r²SCAN-L predicts that BaAg2As2 [I4/mmm] (on the lattice of BaAg2Si2) has a mean density of states in a window of roughly ±0.2 eV centred on EF of 0.289 states/eV per atom.
r²SCAN-L predicts that the Mn-Ni-Ga compound MnNi2Ga [P4/mmm, no. 123] (at the lattice parameters of MnIr2Ga) has a mean density of states in a window of roughly ±0.2 eV centred on EF of 0.697 states/eV per atom, an average Fermi velocity of 3.369 10⁵ m/s, an electron spin polarization in an energy window around EF of -44.38 % and a maximum local spin moment of 3.840 μB. Experiment gives unstrained MnNi2Ga (tetragonal martensite) an ordered moment of 2.83 μB (for Mn, extrapolated to 0 K by fit, polarised neutron scattering).
HISS predicts that CaPd2PSb [I4mm, no. 107] has a mean density of states in a window of roughly ±0.2 eV centred on EF of 0.286 states/eV per atom.
SOGGA gives the W-Mo compound W2Mo [Fmmm, no. 69] a mean density of states in a window of roughly ±0.2 eV centred on EF of 0.501 states/eV per atom and an average Fermi velocity of 7.634 10⁵ m/s.
PBEsol+SOC predicts that the Zr-Ti-Al compound ZrTiAl6 [P4/mmm, no. 123] (remark: doubtful) has a mean density of states in a window of roughly ±0.2 eV centred on EF of 0.561 states/eV per atom.
DFT-r2SCAN gives PdSbAs [Pmn2_1, no. 31] a mean density of states in a window of roughly ±0.2 eV centred on EF of 0.380 states/eV per atom.
DFT-r2SCAN gives Bi2Te3-type In2Te3 [R-3m, no. 166] a mean density of states in a window of roughly ±0.2 eV centred on EF of 0.231 states/eV per atom.
OFR2 gives AlB2-type CrB2 [P6/mmm, no. 191] a mean density of states in a window of roughly ±0.2 eV centred on EF of 0.601 states/eV per atom, an average Fermi velocity of 3.084 10⁵ m/s, an electron spin polarization in an energy window around EF of 55.04 % and a maximum local spin moment of 1.802 μB. In the lab, CrB2 (P6/mmm) shows an ordered moment of 0.5 μB (hexagonal C32 (AlB2-type), single crystal, for Cr, neutron scattering).